According to MACE-MPA-0 (machine-learned potential), HgV₂S₄ (Fd-3m) (remark: without LO-TO splitting) has a highest zone-center phonon frequency of 335 cm⁻¹.
According to Stillinger-Weber (force field), a freestanding sheet of ordered MoS₀.₅Se₁.₅ (+1% uniaxial strain along a shortest lattice vector) (remark: without LO-TO splitting) has a highest zone-center phonon frequency of 469 cm⁻¹.
According to PET-OMAD-S (machine-learned potential), InAl₂Sb₂As (Imm2) (remark: without LO-TO splitting) has a highest zone-center phonon frequency of 332 cm⁻¹.
At the SevenNet-0 (machine-learned potential) level, antiperovskite Cr₃GaN (-2.4% biaxial strain in the (001) plane) (remark: without LO-TO splitting) shows a highest zone-center phonon frequency of 683 cm⁻¹.
At the PET-OMAD-S (machine-learned potential) level, InGa3PSb3 (R3m) (remark: without LO-TO splitting) shows a highest zone-center phonon frequency of 299 cm⁻¹.
At the GFN1-xTB (tight binding) level, hexagonal close-packed Ti (+5.4% shear strain between [0001] and [1-100]) (remark: without LO-TO splitting) shows a highest zone-center phonon frequency of 305 cm⁻¹.
According to GFN1-xTB (tight binding), hexagonal diamond Si (remark: without LO-TO splitting) has a highest zone-center phonon frequency of 439 cm⁻¹. As measured, Si (P63/mmc) has a highest zone-centre phonon of 516 cm⁻¹ (4-layer polytype, powder, Raman at room temperature).
According to PW91, rutile SnO₂ (remark: without LO-TO splitting) has a highest zone-center phonon frequency of 702 cm⁻¹. In the lab, it shows a highest zone-centre phonon of 776 cm⁻¹ (rutile, single crystal, B2g, Raman).
At the PET-OMat-S (machine-learned potential) level, ordered PbTe₀.₅S₀.₅ (R-3m) (+1.5% biaxial strain in the (0001) plane) (remark: without LO-TO splitting) shows a highest zone-center phonon frequency of 147 cm⁻¹.
According to PBE, MgSiN2 (R3m) (remark: without LO-TO splitting) has a highest zone-center phonon frequency of 1031 cm⁻¹. In experiments on MgSiN2 (wurtzite-derived orthorhombic, Pna21), the highest zone-centre phonon is 1026 cm⁻¹ (powder, Raman).
At the PBE level, TiSiO₄ (Cmmm) (+1.6% biaxial strain in the (010) plane) (remark: without LO-TO splitting) shows a highest zone-center phonon frequency of 806 cm⁻¹.
According to PBE, ordered Ga₀.₅Al₀.₅P₀.₅Sb₀.₅ (P3m1) (remark: without LO-TO splitting) has a highest zone-center phonon frequency of 363 cm⁻¹.
According to SevenNet-l3i5+D3(BJ) (machine-learned potential), ordered Sc₀.₈Ga₀.₂N (R-3m) (remark: without LO-TO splitting) has a highest zone-center phonon frequency of 711 cm⁻¹.
At the PBE level, h-TiAl₂ (+1.2% uniaxial strain along [100]) (remark: without LO-TO splitting) shows a highest zone-center phonon frequency of 347 cm⁻¹.
At the PET-OMat-S (machine-learned potential) level, FePtPd (P3m1) (remark: not the ground state; without LO-TO splitting) shows a highest zone-center phonon frequency of 259 cm⁻¹.
According to MACE-MPA-0 (machine-learned potential), TaNb₅C₆ (P-6) (remark: without LO-TO splitting) has a highest zone-center phonon frequency of 654 cm⁻¹.
At the MACE-MPA-0 (machine-learned potential) level, TaMo5N6 (C2/m) (remark: without LO-TO splitting) shows a highest zone-center phonon frequency of 614 cm⁻¹.
According to rev-vdW-DF2, graphite (C) (P6₃/mmc) (-0.8% biaxial strain in the (0001) plane) (remark: without LO-TO splitting) has a highest zone-center phonon frequency of 1613 cm⁻¹. When unstrained C (graphite, P63/mmc) is measured, the highest zone-centre phonon is 1587 cm⁻¹ (single crystal, E1u mode, infrared-active).
According to MACE-MPA-0 (machine-learned potential), ordered Si₀.₅Sn₀.₅ (Fm-3m) (remark: without LO-TO splitting) has a highest zone-center phonon frequency of 173 cm⁻¹.
According to PBEsol, MnAl3 (Pm-3m) (remark: without LO-TO splitting) has a highest zone-center phonon frequency of 385 cm⁻¹.
At the MACE-MPA-0 (machine-learned potential) level, a freestanding sheet of NbSSe (remark: without LO-TO splitting) shows a highest zone-center phonon frequency of 350 cm⁻¹.
According to PET-OMAD-S (machine-learned potential), hexagonal La₂O₃ (P-3m1) (+2.25% shear strain between [1-100] and [11-20]) (remark: without LO-TO splitting) has a highest zone-center phonon frequency of 361 cm⁻¹. Experimentally, unstrained La2O3 (P-3m1) has a highest zone-centre phonon of 408 cm⁻¹ (single crystal, Raman spectroscopy).
According to EAM (force field), L10 NiFe (+2% biaxial strain in the (001) plane) (remark: without LO-TO splitting) has a highest zone-center phonon frequency of 523 cm⁻¹.
According to PET-OMAD-S (machine-learned potential), AgBGe (P6₃/mmc) (remark: without LO-TO splitting) has a highest zone-center phonon frequency of 661 cm⁻¹.